PBEsol gives Bi4PO4Cl [C2/m] a theoretical minimum direct energy gap of 0.386 eV.
r²SCAN gives a sheet of TlBr (+0.8% biaxial strain in its plane) a theoretical minimum direct energy gap of 3.435 eV.
LDA predicts that MgCdSe2 [R3m] has a theoretical minimum direct energy gap of 1.357 eV.
HSE06 predicts that Li3N [P6/mmm] (+2% biaxial strain in the (0001) plane) has a theoretical minimum direct energy gap of 2.133 eV.
GW (G0W0 from PBE) predicts that MgZnO$_2$ [P4/mmm] (biaxial ε$_∥$ = +1%, (001) plane) has a theoretical minimum direct energy gap of 3.958 eV. Measurements on MgZnO2 (alloy, P63mc) find a band gap of 4.5 eV (film).
HSE06 gives Cu$_2$GaScO$_4$ [P$\bar{3}$m1] (cell parameters taken from Cu$_2$GaAlO$_4$) a theoretical minimum direct energy gap of 3.423 eV.
PBE+U predicts that KLaTi$_2$O$_6$ [Amm2] (strained +3.6% in shear between [001] and [100]) has a theoretical minimum direct energy gap of 2.971 eV.
r2SCAN0 gives YSc$_2$GaN$_4$ [P4/mmm] a theoretical minimum direct energy gap of 2.370 eV.
HSE06@PBE gives Pb2ZrSnO6 [I4mm] a theoretical minimum direct energy gap of 3.749 eV.
GW (G0W0 from PBE) gives Y$_2$InGaO$_6$ [R3] (cell parameters taken from Sc$_2$InGaO$_6$) a theoretical minimum direct energy gap of 5.364 eV.
revPBE gives AlH3 [R-3c] (-0.75% biaxial strain in the (10-10) plane) a theoretical minimum direct energy gap of 2.275 eV. In experiments on unstrained AlH3 (R-3c), the optical gap is 3.72 eV (powder, UV-vis diffuse reflectance absorption edge).
HSE03 gives ScAlO$_3$ [R$\bar{3}$] a theoretical minimum direct energy gap of 6.301 eV.